First-principles data

Compound  Symmetry  System  Theory  Remark  Computed band gap [eV]  expt.
ferroelectric orthorhombic HfO2  -  strained +3.6% in shear between [100] and [010]  HSEsol  -  5.87  unstrained HfO2 (phase not stated): band gap = 5.65 eV (indirect)
YSO  Cmce, #64  -  HSE06  -  2.16  -
Ga5P2As3  C2  on the lattice of In5P2As3  HSE06  -  0.00  unstrained GaAs0.6P0.4 (alloy, F-43m): band gap = 1.91 eV (300 K)
gallium aluminum nitride GaAl2N3  Imm2, #44  pressurized to 9 GPa  HSE06  -  4.57  GaAl2N3 (alloy, P63mc): band gap = 4.87 eV (film, optical transmittance and reflectance)
francium manganese chloride FrMnCl3  P6_3/mmc, #194  -  HSE06  not the ground state  4.38  -
TlAsF6  R-3, #148  +3% equibiaxial strain in (11-20)  HSE06  -  6.33  -
beryllium cadmium selenide BeCdSe2  Cm, #8  -2.25% equibiaxial strain in (010)  HSE06  -  2.74  -
BaLaCuO4  I4mm  +3% biaxial strain in the (001) plane, other dimensions held  HSE06  doubtful: it relaxed to a cell whose proportions differ from the given one's by over 8%  0.00  -
SnPtS3Te  P3m1, #156  -  HISS  -  0.00  -
Sc2TeSeH2  P-6m2  -  HSE06  -  1.36  -
titanium niobium tungsten nitride TiNbWN3  Cm, #8  -  HSE06  -  0.00  -
Cu3TaS2Te2  Cmm2, #35  -  HSE06  -  1.95  -
Hf4InB2P  P-6m2, #187  -  HSE06  -  0.00  -
BaZn2AgGe  I4mm  -  r²SCAN  -  0.00  -
lead hafnium oxide PbHfO3  Cm, #8  -  GW (G₀W₀@r2SCAN)  -  3.39  PbHfO3 (perovskite, Pbam): band gap = 3.4 eV (optical measurement)
PtMnTe4  P2/m  -  HSE12s  not the ground state  0.00  -
PdTeIBr  P2_1/m, #11  -  HSE06+D3(BJ)  -  0.38  -
barium ruthenium nitride Ba2RuN2  I4/mmm, #139  -  HSE06  -  0.32  -
Pd4Ni  Fmmm  -  r²SCAN  -  0.00  -
HgZn3SeTe3  Amm2, #38  -  GGA-PBEsol  -  0.00  -
Ba2SH2  P-3m1  at 8 GPa  r²SCAN  -  2.32  -
TiCuAl2  Fm-3m  -  r²SCAN  -  0.00  -
MgZnHgO3  P2/m  +1% uniaxial strain along [001]  rMS-RPBEl  -  1.11  -
strontium yttrium gold sulfide SrYAuS3  Cmcm, #63  -  HSEsol  -  2.49  -